DFT results

| formula | symmetry | case | functional | remark | net magnetic moment [μB/atom] | observed |
|---|---|---|---|---|---|---|
| LaMnO3 | Imma | - | DFT (r2SCAN) | - | 0.80 | - |
| D023 MnPd3 | - | - | DFT (PBEsol) | not the ground state | 1.14 | - |
| Rh3Ni7 | C2/m | +2% biaxial strain parallel to (100) | DFT (PBEsol) | doubtful | 0.66 | - |
| MnCo | P4/mmm | - | DFT (PBEsol) | not the ground state; doubtful | 0.39 | - |
| Hg4MnSe4Te | I-4 | - | DFT (PBEsol) | - | 0.50 | - |
| D03 triiron silicide | - | - | DFT (r2SCAN) | - | 1.66 | net moment = 1.2 μB/atom (roughly) |
| VCo5Al2 | R-3m | - | hybrid DFT (HSE06) | doubtful: the run may have ended in a false, metastable or unconverged electronic or spin state | 0.28 | - |
| rhenium(VI) fluoride (ReF6) | P-31m | - | EV93 | - | 0.14 | - |
| Mg2Ni3B | P4332 | - | DFT (PBE) | - | 0.00 | - |
| Li2MnCl4 | I-4 | - | TASK | - | 0.71 | - |
| Ba2SrRuSe6 | I4/m | - | DFT (r2SCAN) | - | 0.13 | - |
| LiCrTe2 | P-3m1 | - | WC | - | 0.75 | - |
| FeNiAg2 | P4mm | - | optPBE-vdW | - | 0.86 | - |
| Mo4Rh3Ni3 | P3m1 | - | DFT (PBEsol) | - | 0.06 | - |
| manganous fluoride (MnF2) | P4/nbm | - | DFT (LDA) | - | 0.00 | - |
| weberite-type Gd3NbO7 | C2221 | pressure: 15 GPa | DFT (PBEsol) | - | 1.91 | - |
| MnRhPtNi | Pmmm | - | DFT (r2SCAN) | - | 1.26 | - |
| CeRu2As2 | I4/mmm | - | DFT (LDA) | - | 0.05 | saturation moment per atom = 0.234 μB (powder, in a saturating field, along c, 2 K, high-field magnetisation along the easy axis) |
| CaCrRh2 | P4/mmm | pressure: 9 GPa | DFT (PBEsol) | - | 0.49 | - |
| B-gadolinium sesquioxide | - | - | DFT (r2SCAN) | - | 2.80 | - |
| FeCoNi3 | Imm2 | - | DFT (PBEsol) | - | 1.22 | - |
| CrNbCN | P4/mmm | - | DFT (PBEsol) | - | 0.00 | - |
| VAlO3 | P63/mmc | spin spiral, turn angle 90° | DFT (PBEsol) | - | 0.00 | - |
| Ti2Mo5Co | Pmmm | uniaxial ε_[100] = +3%, ε⊥ = 0 | HSEsol | - | 0.16 | - |
| LuCoGaO4 | Cm | at 3 GPa | hybrid DFT (HSE06) | - | 0.00 | - |
| MnFeCo3Ni3 | P4mm | +3.6% biaxial strain parallel to (001) | DFT (LDA) | - | 1.27 | - |
| Ta3MnFe2 | P4/mmm | - | DFT (r2SCAN) | doubtful | 0.32 | - |
| YNi2TaO6 | R3 | constrained to the ScNi2TaO6 lattice | hybrid DFT (HSE06) | - | 0.00 | - |
| Mn2Fe5Pt | Imm2 | - | DFT (r2SCAN) | not the ground state | 2.76 | - |
| FePd6Co | P4/mmm | - | PBEsol+SOC | - | 0.89 | - |
| ordered V3Al0.5Ga0.5 | P-4m2 | -0.5% biaxial strain parallel to (001) | DFT (PBEsol) | - | 0.13 | - |
| TiFe2Zn | P4/mmm | constrained to the TiFe2Cd lattice | WC | doubtful | 0.85 | - |